rock-salt manganese mononitride (Fm-3m) by HISS (remark: not the ground state) => mean density of states in a window of roughly ±0.4 eV centred on EF 0.213 states/eV per atom, spin polarization near EF 99.45 %, largest local spin magnetic moment μ_spin 3.966 Bohr magnetons [expt.: MnN (theta-MnN, tetragonally distorted NaCl type, I4/mmm): ordered moment = 3.3 μB (for Mn, 300 K, neutron powder diffraction)]
monoclinic InAlGa₂P₃Sb (Pm) by r2SCAN meta-GGA => enthalpy of formation -0.38 eV/atom
MgHg3Zn2S6 (Cm), neutral S vacancy (next to 3 Hg and 1 Mg), 36-atom cell, from the pure elements by N12 (remark: doubtful: it includes the strain energy of another functional's geometry) => formation energy E_f 1.64 eV
tetragonal Nb₃Rh (P4/mmm), W replacing Nb (next to 8 Nb), 1/24 substitution by r2SCAN meta-GGA => substitution energy 0.21 eV
HfTi₂Te₆, ultrathin sheet by HLE17 (remark: doubtful) => work function Φ 6.09 eV
orthorhombic ErSeO₃Cl (Pnma), (010) surface plane, 10.4 Å thick film by DFT (PBEsol) => EA 6.39 eV
rock-salt strontium sulphide (Fm-3m), neutral Sr interstitial, sulfur-rich, 32 atoms/cell by PBEsol+D3 (remark: doubtful: it includes the strain energy of another functional's geometry) => formation energy E_f 8.59 eV
NaGeSb (P63mc), (10-10) surface, 3.5 Å film by DFT-LDA => calculated bandgap energy 0.54 eV
cubic TiVWMn (F-43m), (110) surface plane, 8.5 Å thick film by DFT (PBEsol) => calculated bandgap energy 0.00 eV
cubic Ca₃SbBr₃ (Pm-3m) by DFT (PBEsol) => volume per atom 31.4 A^3/atom
monoclinic Cu₄Zn₂Sn₂Se₃STe₄ (Cm) by r2SCAN meta-GGA => ρ_calc 5.732 g/cc, mean nearest-neighbour (NN) spacing 2.456 Å, cell parameter a 11.74 Å, b-axis length 8.376 Å, c-axis lattice parameter 8.259 Å, β (conventional cell) 90.04 deg
trigonal vanadium(II) bromide (VBr₂) (P-3m1) by r2SCAN+rVV10 (remark: not the ground state) => largest local spin magnetic moment μ_spin 2.716 Bohr magnetons
Pd8GaGe2 (Immm), (001) surface, 11.6 Å film by r2SCAN+SOC => work function Φ 4.84 eV
hexagonal TiNb₂Zn₆ (P6/mmm) by WC (remark: doubtful: it includes the strain energy of another functional's geometry) => enthalpy of formation -0.07 eV/atom
trigonal HgZn₂S₂Se (P3m1), neutral Se vacancy (next to 1 Hg and 3 Zn), supercell of 36 atoms by PBE0 => calculated largest gap near EF 1.678 eV, calculated ε(lowest unoccupied) − ε(highest occupied) 1.678 eV
trigonal NaCaYF₆ (P3), neutral H interstitial, supercell of 27 atoms by WC => cell spin magnetic moment 1 Bohr magnetons, largest local spin magnetic moment μ_spin 0.450 Bohr magnetons